DFT results

When Rb2AuBr (space group R-3m, rhombohedral) is calculated with PBEsol, the lowest ω_opt(Γ) (< 0 if imaginary) is 47.36 cm-1, the mean high-frequency relative permittivity is 3.183, the directionally averaged long-wavelength refractive index is 1.784 and the extraordinary minus ordinary refractive index is -0.036.
When MgSn3S2Se2 (space group R3m, rhombohedral) is calculated with LDA, the average DOS within approximately ±0.2 eV of the Fermi level is 0.036 states/eV per atom.
We ran PBEsol on CaMgS2 (space group Cmcm) (remark: without LO-TO splitting) and found that its highest-frequency Γ mode without LO–TO splitting is 374 cm-1.
We ran HLE16 on NaLi2GaI4 (space group I4/mmm, tetragonal) and found that its electron effective mass m* is 0.39 m₀.
When Ti2AlN (space group P6_3/mmc, hexagonal) (+1% [1-100] uniaxial strain) is calculated with PBEsol, the average DOS within approximately ±0.2 eV of the Fermi level is 0.465 states/eV per atom, the elastic strain energy is 1.125 meV per atom and the uniaxial stress (tension positive) is 2.873 GPa.
We ran LDA on L10 IrMn (space group P4/mmm, tetragonal) (+2.25% [001] uniaxial strain) and found that its average DOS within approximately ±0.4 eV of the Fermi level is 1.116 states/eV per atom and its maximum local spin moment is 2.213 Bohr magnetons.
We ran HISS on Mo4Se3 (space group R-3m, rhombohedral) (keeping the Bi4Se3 lattice) and found that its theoretical E_g is 0.0 eV.
In experiments on BN (R3m), the optical gap is 5.95 eV (3-layer polytype, 8 K, micro-photoluminescence). When rhombohedral boron nitride is calculated with DD-r²SCANH, the theoretical E_g is 6.4 eV.
When YV2Ga2 (space group I4/mmm, tetragonal) (at 15 gigapascals) is calculated with r²SCAN+SOC, the volume is 16 Å³/atom.
When In4Sb3Bi (space group P-43m, cubic) is calculated with PBEsol+D3 (remark: without LO-TO splitting), the highest-frequency Γ mode without LO–TO splitting is 179 cm-1.
We ran AFQMC on B3 beryllium selenide (at 10 gigapascals) and found that its volume is 15 Å³/atom.
We ran PBEsol on V4SnC2Se (space group P-6m2, hexagonal) and found that its single-crystal elastic constant C33 is 296.0 GPa, its single-crystal elastic constant C44 is 104.2 GPa, its polycrystalline Poisson's ratio ν (Hill average) is 0.272, its longitudinal wave speed c_L in a polycrystal is 6.543 km s⁻¹, its isotropic aggregate V_S is 3.664 km s⁻¹ and its Debye temperature from elastic constants is 523.5 K.
When RbBrF2 (space group P63/mmc) (+1% biaxial strain in the (0001) plane) is calculated with PBEsol, the volume is 27 Å³/atom.
When AsSeBr (space group P2_1/m, monoclinic) is calculated with PET-MAD-S 1.6+D3(BJ) (machine-learned potential), the ΔE_f is -0.4 eV per atom.
When Na2LiTaSSe3 (space group Cm, monoclinic) is calculated with r2SCAN, the electron effective mass m* is 1.69 m₀.
When Cd3InGa2Sb3S3 (space group Cm, monoclinic) is calculated with r2SCAN, the electron effective mass m* is 0.08 m₀.